Calculated properties

* fluorite terbium dioxide, 4f states included as valence states: HSEsol calculated least direct gap 2.83 eV; vs observed: optical gap = 2.0 eV (for charge transfer from O 2p to Tb 4f, at an unstated temperature, by diffuse reflectance)
* Heusler Pd2HfAl: LAK lattice constant a 6.466 Å; vs observed: a = 6.376 Å (polycrystal, powder XRD)
* Tl3AsS4 in Pnma: vdW-DF3-opt2 volume 27.4 Å³ per atom; vs observed: volume = 27.39 Å³/atom (diffraction)
* lutetium nickel borocarbide in I4/mmm: HSE06 hybrid DFT volume 10.4 Å³ per atom
* Zn2MoO4(TeO3) in P21, geometry: r2SCAN: PBEsol with its own U and V calculated band gap 3.94 eV
* ε-Cu3Sn in Cmcm: HSE06, corrected for spin-orbit coupling formation energy -0.05 eV per atom; vs observed: Cu3Sn (phase not stated): formation enthalpy = -8 kcal/mol (298 K)
* LiNiPO4 in Pnma: vdW-DF2 formation energy -2.04 eV per atom
* NiAs-type manganese arsenide: RPBE volume 17.0 Å³ per atom; vs observed: MnAs (Pnma): volume = 16.73 Å³/atom (diffraction)
* δ-yttrium dihydride: RPBE volume 12.0 Å³ per atom; vs observed: volume = 11.71 Å³/atom (diffraction)
* orthorhombic terbium manganite: DFT (PBEsol) lattice constant a 5.824 Å, lattice constant b 7.295 Å, lattice constant c 5.208 Å; vs observed: a = 5.831, b = 7.403, c = 5.297 Å (diffraction, on the paper's own axes)
* TiMn2 in P63/mmc: HSE06+D3 spin moment of Ti 0.95 μB, spin moment of Mn 3.83 μB
* full-Heusler Ni2TiSn: DFT (PBEsol) lattice constant a 6.039 Å; vs observed: a = 6.09 Å (L2_1)
* tantalum pentachloride in C2/m: MS2 lattice constant a 19.387 Å, lattice constant b 18.320 Å, lattice constant c 6.193 Å, cell angle β 90.67 degrees
* chalcopyrite ZnGeAs2 in I-42d: optB86b-vdW volume 22.9 Å³ per atom; vs observed: volume = 22.40 Å³/atom (diffraction)
* wurtzite aluminum nitride: r2SCAN0 volume 10.2 Å³ per atom; vs observed: volume = 10.43 Å³/atom (diffraction)
* eulytine-type BGO: SCAN volume 15.3 Å³ per atom; vs observed: volume = 15.34 Å³/atom (diffraction)